{"compound": "Ca₂SCl₂", "space_group": "No. 164", "method": "r2SCAN meta-GGA", "shear modulus [GPa]": 12, "Young's modulus [GPa]": 31}
{"compound": "CoScTe", "space_group": "No. 216", "method": "the RPA on formation and cohesion (on r²SCAN's orbitals)", "remark": "from ferromagnetic hcp Co", "formation energy by the RPA [eV per atom]": -0.82}
{"compound": "MoZnAl2", "space_group": "I4/mmm", "system": "(213) surface", "method": "r2SCAN meta-GGA", "work function [eV]": 4.3}
{"compound": "Rb₂Ba₂O₃", "space_group": "No. 166", "method": "HSE06 hybrid DFT", "calculated least direct gap [eV]": 2.09}
{"compound": "Li₃PaO₄", "space_group": "No. 139", "method": "HSE06 hybrid DFT", "calculated least direct gap [eV]": 5.16, "calculated band gap with spin-orbit coupling [eV]": 4.64}
{"compound": "TaSi", "space_group": "No. 71", "method": "r2SCAN meta-GGA", "shear modulus [GPa]": 113, "Young's modulus [GPa]": 283}
{"compound": "SrPt2O6", "space_group": "P-31m", "method": "r2SCAN meta-GGA", "density [g/cm³]": 7.49, "energy above competing phases [meV/atom]": 52, "cohesive energy [eV/atom]": 4.51, "states at Fermi level [per eV per atom]": 0.13}
{"compound": "CaFe4Al8", "space_group": "I4/mmm", "measured": "ordered moment 0.714 μB (for Fe, 4 K, neutron powder diffraction)", "method": "r2SCAN meta-GGA", "largest atomic moment [μB]": 2.13, "magnetisation [T]": 0.48, "size of the spin polarisation at Fermi level [%]": 35, "lead of parallel spins over the best other order [meV per magnetic atom]": 26}
{"compound": "Ti3GeN2", "space_group": "P63/mmc", "method": "DFT (PBEsol)", "energy of formation [eV per atom]": -1.5}
{"compound": "BiGeTe₃", "space_group": "No. 162", "method": "HSE06 hybrid DFT", "calculated band gap [eV]": 0.8}
{"compound": "rutile titania", "measured": "volume 10.40 Å³/atom (diffraction)", "method": "r²SCAN+U", "volume [Å³ per atom]": 10}
{"compound": "AcSb", "space_group": "No. 225", "method": "r²SCAN+rVV10", "net moment [μB per atom]": 0.0}